DFT-PBEsol run on Mn₅PtNi₂ in I4/mmm (remark: doubtful) finished: density = 10.61 g/cm³, mean distance to the nearest neighbour = 2.492 Å, lattice constant a = 3.591 Å, lattice constant c = 14.24 Å, mean distance from the Mn site to its 12 nearest neighbours = 2.538 Å
MACE-MPA-0 (machine-learned potential) run on Ti₃NiS₆ in R3̄ finished: volume = 17 Å³/atom [expt.: volume = 16.95 Å³/atom (diffraction)]
hybrid DFT (HSE06) run on LuScTa₂O₈ in P2 finished: calculated smallest direct gap = 5.786 eV
hybrid DFT (HSE06) run on CrRu₂MgZn in Pmmn finished: volume = 14 Å³/atom
hybrid DFT (HSE06) run on Sc₈ZrP₆ in R3̄, pressurized to 1.5 GPa finished: calculated band gap = 0.0 eV
DD-RSH-CAM run on CdLa₂MnO₆ in R3̄ finished: calculated band gap = 3.9 eV
SevenNet-l3i5 (machine-learned potential) run on Co4N in Pm-3m, +2% uniaxial strain along [001] finished: volume = 10 Å³/atom
r2SCAN+D4 run on C₆H₁₃ClN₂ in Cmc2₁ finished: electron effective mass = 1.38 m_e
rev-vdW-DF2 run on NaCaPbNbO₆ in F4̄3m, lattice parameters set to NaSrPbNbO₆ values finished: electron effective mass = 0.30 m_e
PET-MAD-S 1.6 (machine-learned potential) run on K₄HF₃ in Pm3̄m finished: formation energy = -2.3 eV/atom
MACE-MPA-0 (machine-learned potential) run on TaW₅Mo in Fmm2, biaxial ε_∥ = -1.5%, (001) plane finished: energy relative to the unstrained cell = 12.70 meV/atom, mean in-plane stress, positive in tension = -8.540 GPa
DFT (r2SCAN) run on K4Na2SbBi in P-6m2 finished: electron effective mass = 0.13 m_e
DFT (r2SCAN) run on Hf₂V₃Co in R3̄m, pressurized to 5 GPa finished: lattice constant a = 5.045 Å, lattice constant c = 12.25 Å, density = 10.49 g/cm³, mean distance to the nearest neighbour = 2.649 Å, shortest distance from Hf to its first shell of neighbours = 2.931 Å, longest distance from Hf to its first shell of neighbours = 3.081 Å
DFT (LDA) run on HgTl₄P₄Te in R3m finished: lowest optical phonon at the zone centre (negative if imaginary) = 18.18 cm⁻¹
GFN1-xTB (tight binding) run on Ge₃Si in P2₁/m, biaxial ε_∥ = -2%, (001) plane finished: volume = 23 Å³/atom
MS0 run on C₄H₁₂Br₄CuN₂ in C2/c, pressurized to 9 GPa finished: largest spin moment on one atom = 0.514 μB